Simulation summary

1. cubic copper phosphide Cu7P (Fm-3m): PET-MAD-S 1.6 (machine-learned potential) (remark: without LO-TO splitting) top zone-centre optical mode 262 cm-1
2. monoclinic Cu2HgSnSeTe3 (Cm): r²SCAN (remark: without LO-TO splitting) top zone-centre optical mode 204 cm-1
3. rhombohedral strontium telluride Sr4Te3 (R-3m), -2% uniaxial strain along [11-20]: PET-MAD-S 1.6 (machine-learned potential) (remark: without LO-TO splitting) top zone-centre optical mode 159 cm-1
4. tetragonal In2Al3PAs4 (I-4m2), +3.6% shear strain between [001] and [100]: GGA-PBEsol (remark: without LO-TO splitting) top zone-centre optical mode 402 cm-1
5. SiO2 (P21/c), +1.5% biaxial strain in the (100) plane, other dimensions held: r²SCAN (remark: without LO-TO splitting) top zone-centre optical mode 1209 cm-1 [experimental value: unstrained SiO2 (rutile (stishovite), P42/mnm): highest zone-centre phonon 967 cm⁻¹ (Raman scattering)]
6. hexagonal Al5C3N (P63mc), -1% biaxial strain in the (0001) plane: GGA-PBEsol (remark: without LO-TO splitting) top zone-centre optical mode 865 cm-1 [experimental value: unstrained Al5C3N (P63mc): highest zone-centre phonon 855 cm⁻¹ (powder, Raman backscattering)]
7. LuIr (P63/mmc): PET-OMat-S (machine-learned potential) (remark: without LO-TO splitting) top zone-centre optical mode 162 cm-1
8. monoclinic AgSbO2 (C2/c), on the lattice of NaSbO2: GGA-PBEsol (remark: without LO-TO splitting) top zone-centre optical mode 555 cm-1
9. hexagonal hafnium zirconium tin carbide HfZrSnC (P-6m2): PET-OMAD-S (machine-learned potential) (remark: without LO-TO splitting) top zone-centre optical mode 584 cm-1
10. orthorhombic NaTlInNbTe4 (I222): r²SCAN (remark: without LO-TO splitting) top zone-centre optical mode 263 cm-1
11. trigonal Na2Ta2SeS3 (P3m1): PET-OMat-S (machine-learned potential) (remark: without LO-TO splitting) top zone-centre optical mode 367 cm-1
12. CaSi2O5 (C2/c), on the lattice of CaGe2O5: r²SCAN (remark: without LO-TO splitting) top zone-centre optical mode 894 cm-1
13. monoclinic Sr2ZnO2Br2 (C2/m), on the lattice of Sr2ZnO2I2: r²SCAN+D3(BJ)-ATM (remark: without LO-TO splitting) top zone-centre optical mode 668 cm-1
14. trigonal rubidium lithium tin chloride RbLiSnCl6 (P312), at 3 GPa: r²SCAN+D3(BJ) (remark: without LO-TO splitting) top zone-centre optical mode 348 cm-1
15. FeCuN (P4/nmm), at 8 GPa: HSE06 (remark: without LO-TO splitting) top zone-centre optical mode 575 cm-1
16. Ga5BAs6 (Pmm2): r²SCAN (remark: without LO-TO splitting) top zone-centre optical mode 581 cm-1
17. tetragonal ordered GaP0.2As0.8 (I-4m2): r²SCAN (remark: without LO-TO splitting) top zone-centre optical mode 357 cm-1
18. Ca2AuPd (Fm-3m): HSEsol (remark: without LO-TO splitting) top zone-centre optical mode 215 cm-1
19. tetragonal strontium niobium oxide Sr2NbO4 (I4/mmm), at 20 GPa: GGA-PBEsol (remark: without LO-TO splitting) top zone-centre optical mode 802 cm-1
20. trigonal lanthanum silver cadmium antimonide LaAgCdSb2 (P3m1), +3% shear strain between [11-20] and [1-100]: r²SCAN (remark: without LO-TO splitting) top zone-centre optical mode 143 cm-1
21. monoclinic In4AlGaP2As4 (Cm), -1.5% biaxial strain in the (001) plane: HSE06 (remark: without LO-TO splitting) top zone-centre optical mode 370 cm-1
22. WTiSi4 (P4/nmm): PET-OMat-S (machine-learned potential) (remark: without LO-TO splitting) top zone-centre optical mode 397 cm-1
23. tetragonal LiCdPTe4 (I-4), -0.8% uniaxial strain along [110]: GGA-PBEsol (remark: without LO-TO splitting) top zone-centre optical mode 353 cm-1
24. Ba4AsSe2F (P2/m): GGA-PBEsol (remark: without LO-TO splitting) top zone-centre optical mode 156 cm-1
25. cubic TaNbVW intermetallic (F-43m): GGA-PBEsol (remark: without LO-TO splitting) top zone-centre optical mode 249 cm-1
26. triclinic CuAgS4O10 (P-1): MACE-MPA-0+D3(BJ) (machine-learned potential) (remark: without LO-TO splitting) top zone-centre optical mode 961 cm-1
27. tetragonal Cd2GeSiAs4 (I-4), at 3 GPa: LDA (remark: without LO-TO splitting) top zone-centre optical mode 398 cm-1
28. Hg4ZnSSe4 (R3m), on the lattice of Cd4ZnSSe4: r²SCAN (remark: without LO-TO splitting) top zone-centre optical mode 265 cm-1
29. tetragonal TaAgZn2 intermetallic (P4mm): PET-OMat-S (machine-learned potential) (remark: without LO-TO splitting) top zone-centre optical mode 190 cm-1
30. tetragonal cesium barium phosphide CsBaP (P4/nmm): GGA-PBEsol (remark: without LO-TO splitting) top zone-centre optical mode 193 cm-1
31. rhombohedral ordered Cd0.5Zn0.5S (R3m), -0.8% uniaxial strain along [0001]: GGA-PBEsol (remark: without LO-TO splitting) top zone-centre optical mode 328 cm-1
32. cubic lithium silver aluminum fluoride LiAg2AlF6 (Fm-3m): PET-MAD-S 1.6 (machine-learned potential) (remark: without LO-TO splitting) top zone-centre optical mode 592 cm-1